DFT results

DFT-LDA gives CsRbTeI6 in F-43m (remark: doubtful) a direction-averaged hole mass m_h (harmonic mean) of 0.692 m0.
Stillinger-Weber (force field) predicts that wurtzite ZnSe (biaxial ε_∥ = +1.5%, (0001) plane) has an average volume per atom of 23 Å3/atom. Experimentally, unstrained ZnSe (P63mc) has a volume of 22.39 Å³/atom (diffraction).
LAK gives hexagonal ordered Al₃Si₀.₅Ge₀.₅ in P6̄m2 ([11̄00] axis strained uniaxially by +3%) (remark: doubtful: the k-mesh, or the interpolation on it, may be too coarse) a density of states within about 0.2 eV of the Fermi energy of 0.415 states/eV per atom.
PET-OMat-S (machine-learned potential) gives tetragonal As6 Ga7 Sb1 in I4̄m2 an average volume per atom of 25 Å3/atom.
PBE+D3(BJ) predicts that monoclinic In1 S1 in C2/m has a smallest first-neighbour distance of indium of 2.553 Å and a longest In–neighbour distance in the first coordination sphere of 2.777 Å.
GGA-PBEsol predicts that monoclinic Ga2 In1 O6 Sc1 in Cm has a lattice parameter a of 12.13 Å, a b of 3.136 Å, a c lattice constant of 6.360 Å, a density of 5.643 g/cm^3, an average nearest-neighbor distance of 1.940 Å and a conventional unit cell angle β of 105.9 deg.
HSE gives monoclinic Nb2 O8 Ti1 V1 in Cm (biaxial ε_∥ = -2.4%, (001) plane) a net magnetization of 0.2 μ_B/atom.
GGA-PBEsol predicts that B20 OsSi (+2% (111) biaxial strain, out-of-plane dimension fixed) has a lowest optical-branch frequency at the BZ center (negative for an imaginary mode) of 123.1 cm^-1.
GGA-PBE gives SrScZnTaO6 in F-43m a density of 6.219 g/cm^3, an average nearest-neighbor distance of 2.143 Å, a lattice parameter a of 7.975 Å and a Sc-site bond length averaged over the 12 nearest neighbours of 2.820 Å.
GGA-PBE predicts that tetragonal Ba2 Bi1 O6 Sc1 in P4/mmm (remark: without LO-TO splitting) has a highest phonon wavenumber at q = 0 (without LO–TO splitting) of 576 cm^-1.
GGA-PBE predicts that cubic Sr₂NiWO₆ in Fm3̄m has a theoretical bandgap of 1.1 eV. Experiment gives Sr2NiWO6 (I4/m) a band gap of 3.3 eV (powder, UV-vis diffuse reflectance).
GGA-PBEsol gives monoclinic Al1 Ga1 In1 P3 in Cm ([010] axis strained uniaxially by -1%) a lattice parameter a of 13.12 Å, a b of 3.910 Å, a c lattice constant of 5.624 Å, a density of 3.879 g/cm^3, an average nearest-neighbor distance of 2.384 Å and a smallest first-neighbour distance of indium of 2.513 Å.
r²SCAN gives ThCr2Si2-type BaCu₂S₂ a second-order elastic constant C33 of 121.1 GPa, a second-order elastic constant C44 of 27.78 GPa, a ν_VRH of 0.308, a longitudinal wave speed c_L in a polycrystal of 4.491 km/s, a shear sound speed (polycrystalline) of 2.367 km/s and an elastic Debye temperature θ_D of 294.7 K.
r²SCAN predicts that triclinic K1 O7 S2 V1 in P1 has a largest local magnetic moment (spin contribution) of 1.870 μB.
GGA-PBE gives rhombohedral Fe1 O3 Tl1 in R3̄c (magnetic ordering: ferromagnetic) a net magnetization of 0.6 μ_B/atom.
GGA-PBEsol predicts that trigonal ordered Ga₀.₂₅Al₀.₇₅N in P3m1 (biaxial ε_∥ = +1.5%, (0001) plane) has a theoretical bandgap of 3.2 eV. As measured, Ga0.25Al0.75N (alloy, wurtzite, P63mc) has a band gap of 5.25 eV (film, 300 K, deep-UV photoluminescence).
GGA-PBEsol gives TaNbBi2 in Imm2 an incompressibility of 125 GPa.
rev-vdW-DF2 predicts that monoclinic Cd1 Cl4 Co1 in C2/m (biaxial ε_∥ = +1.2%, (100) plane) has an average volume per atom of 23 Å3/atom.
MACE-MPA-0 (machine-learned potential) predicts that Ni3Cu3Sn2 in Pmm2 has a formation energy from the elements of -0.1 eV atom⁻¹.
MACE-MPA-0 (machine-learned potential) predicts that tetragonal Hf1 O6 Pb2 Sn1 in P4mm (P4mm configuration, 67% heteroatomic pairs) has an average volume per atom of 14 Å3/atom.
r²SCAN+D3(BJ) predicts that monoclinic Br3 Si1 in C2/m has a lowest optical-branch frequency at the BZ center (negative for an imaginary mode) of 21.42 cm^-1.
DFT-LDA predicts that tetragonal Fe1 Mn1 Ni6 in P4/mmm ([001] axis strained uniaxially by +3%) has an average volume per atom of 10 Å3/atom.
GGA-PBE gives monoclinic Hf1 N3 Zr2 in C2/m (C2/m atomic arrangement) a density of states within about 0.4 eV of the Fermi energy of 0.314 states/eV per atom.
SevenNet-l3i5 (machine-learned potential) predicts that tetragonal Br6 Cs2 Cu1 In1 in P4/mmm has a second-order elastic constant C44 of 11.32 GPa.
GGA-PBE predicts that rhombohedral F6 Li1 Ru1 in R3̄ has a density of 3.334 g/cm^3, an average nearest-neighbor distance of 1.908 Å, a lattice parameter a of 5.297 Å, a c lattice constant of 13.65 Å and a Ru-site bond length averaged over the 6 nearest neighbours of 1.887 Å. Measurements on it find a = 5.074, c = 13.524 Å (299 K, synchrotron powder XRD).
GFN1-xTB (tight binding) gives monoclinic ordered WS₁.₂₅Se₀.₇₅ in Pm (biaxial ε_∥ = +1%, (001) plane) an electron effective mass of 0.56 m0.
rev-vdW-DF2 gives marcasite-type RuSb₂ an average volume per atom of 22 Å3/atom. In the lab, RuSb2 (Pnnm) shows a volume of 21.05 Å³/atom (diffraction).
MACE-MPA-0 (machine-learned potential) predicts that rhombohedral As2 Ir1 Zn1 in R3m has a second-order elastic constant C44 of 7.29 GPa, a ν_VRH of 0.436, a longitudinal wave speed c_L in a polycrystal of 2.923 km/s, a shear sound speed (polycrystalline) of 0.981 km/s and an elastic Debye temperature θ_D of 118.1 K.
GGA-PBE gives trigonal Al3 As2 Sb1 in P3m1 (biaxial ε_∥ = -3%, (112̄0) plane) a lowest optical-branch frequency at the BZ center (negative for an imaginary mode) of 47.28 cm^-1.
CHGNet 0.3.0 (machine-learned potential) gives a 2D slab of Ge1 Sb2 Se1 Te3 (uniaxial strain ε_xx = +0.5%, x ∥ shortest lattice vector) a strain energy per atom of 0.015 meV per atom and a uniaxial stress (tension positive) of 0.067 N/m.
PBE+D3(BJ) predicts that trigonal S5 Se1 Sn2 Ti1 in P3m1 (in the unit cell of HfSn₂S₅Se) (remark: doubtful: the gap is so narrow that the bands may be inverted) has a direction-averaged hole mass m_h (harmonic mean) of 0.749 m0.
GGA-PBE gives 10H-ZnS in P6₃mc (at 1.5 GPa) a theoretical bandgap of 2.1 eV. In the lab, ZnS (zinc blende, F-43m) at ambient pressure shows a band gap of 3.68 eV (direct, bulk).